Calculated properties

According to DFT-PBE, BaCaTi$_2$O$_6$ (barium calcium titanium oxide) [Cm, No. 8] has a calculated band gap of 2.25 eV.
At the PBE+D3 level, Al$_4$PAs$_3$ [Fmm2, No. 42] shows a calculated band gap of 1.44 eV.
At the DFT-PBEsol level, MoFe intermetallic [Cmmm, No. 65] shows a calculated band gap of 0.00 eV.
At the HSE06@PBE level, SnGe$_3$Se$_3$Te [Pm, No. 6] (uniaxial [010] strain of +0.75%) shows a calculated band gap of 0.91 eV.
According to PBE0, Zn2SnGeO6 [R3] has a calculated band gap of 3.93 eV.
At the r2SCAN+D4 level, CaGa2P2 [P63/mmc] (+0.8% biaxial strain in the (0001) plane) shows a calculated band gap of 0.43 eV.
According to DFT (LDA), TiSiO4 [Cmmm] (+2% uniaxial strain along [001]) has a calculated band gap of 0.96 eV.
At the DFT-PBE level, Pb$_2$SbAuTe$_5$ [P3m1, No. 156] shows a calculated band gap of 0.00 eV.
According to DFT-r2SCAN, TiMo3CN3 [P3m1] has a calculated band gap of 0.00 eV.
According to DFT-r2SCAN, TaWO$_4$ (tantalum tungsten oxide) [Cmmm, No. 65] has a calculated band gap of 0.00 eV.
At the PBE0@PBE level, NaNbO3 [Pna21] (+3% biaxial strain in the (001) plane, other dimensions held) shows a calculated band gap of 5.19 eV. In the lab, unstrained NaNbO3 (Pbcm) shows a band gap of 3.4 eV (photoconductivity).
At the DFT-PBEsol level, La$_2$CoIn$_5$Ga$_5$ intermetallic [I$\bar{4}$m2, No. 119] ((100) in-plane biaxial strain of -1%) shows a calculated band gap of 0.00 eV.
According to DFT-HSE06, K$_2$PdC$_2$ (potassium palladium carbide) [P$\bar{3}$m1, No. 164] has a calculated band gap of 2.19 eV. Measurements on it find an optical gap of 2.55 eV (at the absorption edge's inflection point, at an unstated temperature, by diffuse reflectance, on a powder).
According to HSE06@PBE, Cs$_2$Te (cesium telluride) [P6$_3$/mmc, No. 194] has a calculated band gap of 2.81 eV. In experiments on Cs2Te (Pnma), the band gap is 3.3 eV.
According to optB88-vdW, ZrHfSe$_4$ (zirconium hafnium selenide) [P$\bar{4}$m2, No. 115] has a calculated band gap of 0.40 eV.
According to PBEsol+D3(BJ), wurtzite InP [P6$_3$mc, No. 186] has a calculated band gap of 0.79 eV. In experiments on InP (P63mc), the band gap is 1.42 eV (nanostructure, 300 K, photoluminescence).
At the PBE+D3(BJ) level, BiSbS3 [Cm] shows a calculated band gap of 0.65 eV.
At the GW (G0W0@PBE) level, RbMgScN$_2$ (rubidium magnesium scandium nitride) [P$\bar{4}$m2, No. 115] shows a calculated band gap of 2.21 eV.
According to DFT-PBEsol, Al2O3 [Pna21] has a calculated band gap of 4.95 eV. When Al2O3 (phase not stated) is measured, the band gap is 8.8 eV (approximate).
At the DFT-PBEsol level, Y$_3$InN$_4$ (yttrium indium nitride) [R$\bar{3}$m, No. 166] (uniaxial [0001] strain of -0.8%) shows a calculated band gap of 0.87 eV.
According to DFT-PBEsol, TaWCrC (tantalum tungsten chromium carbide) [P$\bar{3}$m1, No. 164] (uniaxial [0001] strain of +2.4%) has a calculated band gap of 0.00 eV.
According to PBE0, BaSrTi2O6 [Pm] (+2.4% biaxial strain in the (001) plane) has a calculated band gap of 4.02 eV. Measurements on Ba0.5Sr0.5TiO3 (alloy, Pm-3m) find an optical gap of 3.05 eV (film, spin-coated at 5500 rpm on Si, annealed at 850 C, Tauc plot from reflectance).
At the DFT-PBE level, γ′-NbCo$_3$ (under an applied pressure of 7.5 GPa) shows a calculated band gap of 0.00 eV.
According to WC, high quartz (SiO$_2$) (uniaxial [1$\bar{1}$00] strain of +1.5%) has a calculated band gap of 6.17 eV. As measured, unstrained SiO2 (quartz, P3121) has a band gap of 9.0 eV (approximate).
At the DFT-r2SCAN level, NbCrCN [P3m1, No. 156] shows a calculated band gap of 0.00 eV.
According to DFT-r2SCAN, ScLuO3 [R-3] has a calculated band gap of 4.94 eV.
At the HSE06@PBE level, HfZrO$_4$ (hafnium zirconium oxide) [P$\bar{4}$m2, No. 115] shows a calculated band gap of 6.29 eV.
At the HSE06@PBE level, GaAlN$_2$ (gallium aluminum nitride) [Pmn2$_1$, No. 31] ((001) in-plane biaxial strain of +1.6%) shows a calculated band gap of 3.85 eV.
At the DFT-PBE level, VO$_2$(B) ([010]–[100] shear strain: +2.25%) shows a calculated band gap of 0.00 eV. Experiment gives VO2 (C2/m) a band gap of 0.6 eV (give or take 0.1, in a phase that strain holds, at an unstated temperature, by infrared spectroscopy and ellipsometry, on a twinned crystal).
According to DFT (LDA), Cd$_2$Hg$_3$ZnTe$_6$ (cadmium mercury zinc telluride) [P3m1, No. 156] (P3m1 ordering, 30% unlike pairs) has a calculated band gap of 0.00 eV.
At the LDA (VWN) level, cubic LaTiO$_3$ [Pm$\bar{3}$m, No. 221] shows a calculated band gap of 0.00 eV. Measurements on LaTiO3 (orthorhombic perovskite, Pbnm, Pnma) find a band gap of 0.2 eV.
According to HSE06@PBE, a free-standing 2D crystal of HfSSe (biaxial in-plane strain ε = +1%) has a calculated band gap of 1.68 eV.